Calculated properties

With GGA-PBE, we obtain for hexagonal hafnium diboride (under 10 GPa pressure) a calculated energy band gap of 0.00 eV. Measurements on HfB2 (P6/mmm) at ambient pressure find a band gap of 0 eV (a metal, no gap).
Calculations on BeSO₄ (anhydrous beryllium sulfate) (#82) (-2.4% isotropic strain within the (001) plane) with HSE06@PBE yield a calculated energy band gap of 9.10 eV.
With LDA, we obtain for BaGaGeH (P3m1) (remark: doubtful: the gap is so narrow that the bands may be crossed or inverted) a calculated energy band gap of 0.13 eV.
Calculations on rock-salt lithium iodide with PBE+D3(BJ) yield a calculated energy band gap of 4.42 eV. As measured, it has a band gap of 6.4 eV.
With r²SCAN, we obtain for Cs₂AgBiBr₆ (caesium silver bismuth bromide) (#225) a calculated energy band gap of 1.65 eV. In experiments on it, the band gap is 2.19 eV (elpasolite (double perovskite), powder, indirect).
Calculations on Ba₃PbSe₄ (#221) with GGA-PBEsol yield a calculated energy band gap of 1.55 eV.
Calculations on zinc-blende gallium(III) antimonide (#216) with r2SCAN+D4 yield a calculated energy band gap of 0.49 eV. When it is measured, the band gap is 0.7 eV (sphalerite).
Calculations on TiSi₃C₄ (#156) with GFN1-xTB (tight binding) yield a calculated energy band gap of 0.52 eV.
With r2SCAN+D3(BJ)-ATM, we obtain for W₂N (ditungsten nitride) (#141) a calculated energy band gap of 0.00 eV.
With GGA-PBEsol, we obtain for SiO₂ (silicon(IV) oxide) (#141) a calculated energy band gap of 6.19 eV. Measurements on SiO2 (amorphous, fused silica) find a band gap of 9.0 eV (298 K).
Calculations on AuTa (#123) with GGA-PBEsol yield a calculated energy band gap of 0.00 eV.
With GW (G₀W₀@PBE), we obtain for half-Heusler hafnium nickel stannide (under 12 GPa pressure) a calculated energy band gap of 0.99 eV. Experiment gives HfNiSn (F-43m) a band gap of 0.49 eV (roughly, above 200 K, from the activation of conduction, on a single crystal).
With r²SCAN, we obtain for Zn₂TeSe (#115) a calculated energy band gap of 1.52 eV. In experiments on ZnSe0.5Te0.5 (alloy, F-43m), the band gap is 2.12 eV.
With WC, we obtain for TaZrC₂ (#187) a calculated energy band gap of 0.00 eV.
Calculations on Ca2ZnN2 (I4/mmm) with PBEsol+D3 yield a calculated energy band gap of 0.55 eV. When Ca2ZnN2 (I4/mmm) is measured, the band gap is 1.6 eV (crystalline Ca2ZnN2, powder).
With LDA, we obtain for half-Heusler titanium cobalt antimonide (biaxially strained by +2.4% in the (001) plane, cell otherwise fixed) a calculated energy band gap of 0.99 eV.
Calculations on NaLi₇Se₄ (#215) with LDA yield a calculated energy band gap of 2.85 eV.
Calculations on In₂GaN₃ (#164) with HSE06@PBE yield a calculated energy band gap of 1.37 eV.
Calculations on cristobalite-type BAsO4 (I-4) with GW (G₀W₀@PBEsol) yield a calculated energy band gap of 7.69 eV.
With PBE0, we obtain for alpha-aluminium hydride (under 5 GPa pressure) a calculated energy band gap of 4.74 eV. As measured, AlH3 (R-3c) at ambient pressure has an optical gap of 3.72 eV (powder, UV-vis diffuse reflectance absorption edge).
Calculations on BeZnSe₂ (#160) (biaxially strained by +1.5% in the (0001) plane, cell otherwise fixed) with HSE06@PBE yield a calculated energy band gap of 3.29 eV.
Calculations on VNb2CN2 (I4/mmm) (on the lattice of ZrNb2CN2) with r²SCAN yield a calculated energy band gap of 0.00 eV.
Calculations on wurtzite BeO (P63mc) (-1.5% biaxial strain in the (0001) plane) with HSE06@PBE yield a calculated energy band gap of 9.76 eV. As measured, unstrained BeO (wurtzite, P63mc) has a band gap of 10.6 eV.
With HSE06@PBE, we obtain for zinc-blende aluminium arsenide (#216) a calculated energy band gap of 2.10 eV. Experimentally, it has a band gap of 2.16 eV (approximate).
Calculations on Zn₄Se₃S (#215) with GGA-PBEsol yield a calculated energy band gap of 1.39 eV.
With LDA, we obtain for Zn₄Te₃O (#215) a calculated energy band gap of 0.00 eV.
Calculations on beta-sodium azide with mBJ yield a calculated energy band gap of 5.39 eV.
With GGA-PBE, we obtain for zinc-blende boron monophosphide a calculated energy band gap of 1.25 eV. When it is measured, the band gap is 2.2 eV (powder, optical spectroscopy).
Calculations on BaMg₂Sb₂ (#164) (at the lattice parameters of BaMg₂Bi₂) with WC+SOC yield a calculated energy band gap of 0.66 eV.
Calculations on cuprite (dicopper oxide) (-0.5% isotropic strain within the (001) plane) with PBE0 yield a calculated energy band gap of 2.71 eV. As measured, unstrained Cu2O (cuprite, Pn-3m) has a band gap of 2.2 eV.
With GW (G₀W₀@PBE), we obtain for Li₃Bi (trilithium bismuthide) (#225) (at the lattice parameters of Li₃Sb) a calculated energy band gap of 0.97 eV. Experimentally, unstrained Li3Bi (Fm-3m) has a band gap of 0.7 eV (thermal gap).
With PW91, we obtain for alpha-lithium metagallate (#166) a calculated energy band gap of 3.76 eV. Experiment gives LiGaO2 (Pna21) a band gap of 5.2 eV.